Calculated properties

compound	space group	case	functional	remark	electron work function [eV]	observed
monoclinic ordered NiGe0.5Si0.5(001) surface	P2_1/m	11.5 Å slab	r²SCAN	-	4.57	-
orthorhombic TiTaSi4(110) surface	F222	4.1 Å slab	GGA-PBEsol	-	4.19	-
Cu4Al3	R-3m	(11-20) surface, 5.4 Å film	r²SCAN	-	4.28	-
tetragonal Ti2CN(110) surface	P4/mmm	6.4 Å slab	PW91	-	3.44	-
FeSe	-	P-for-Se substitution (P_Se) in a sheet, 25% P doping	LDA	doubtful	4.73	-
ordered Hf0.5Ti0.5Te2	-	two-dimensional (2D) nanosheet	AM05	-	4.80	-
MnFeB2	-	slab cut parallel to the (100) plane, around 7 Å in thickness, indices relative to the ordered structure's axes, outermost Fe exchanged for Os	GGA-PBE	-	4.74	-
γ-ZrH(101) surface	-	10.9 Å slab	GGA-PBE	-	3.87	-
FeB-type TiB(010) surface	-	9.1 Å slab	r²SCAN	-	3.90	-
ε-Ti2N(100) surface	-	7.4 Å slab	GGA-PBEsol	-	2.48	-
hcp Ti(11-20) surface	-	5.8 Å slab	LDA	-	2.69	Ti (P63/mmc): work function 4.33 eV
La3Pb7	Cmmm	(100) surface, 9.5 Å film	PBE+D3(BJ)	-	3.48	-
TaB	-	slab cut parallel to the (110) plane, about 11 Å thick, with hafnium in place of the outermost tantalum	GGA-PBEsol	-	3.79	-
tetragonal YMnAl(100) surface	P4/nmm	6.3 Å slab	GGA-PBEsol	-	3.54	-
orthorhombic TiTa(010) surface	Cmmm	18.6 Å slab	vdW-DF-cx	-	4.67	-
TiSi	-	slab cut parallel to the (010) plane, about 13 Å thick, with tantalum in place of the outermost titanium	optB88-vdW	-	4.21	-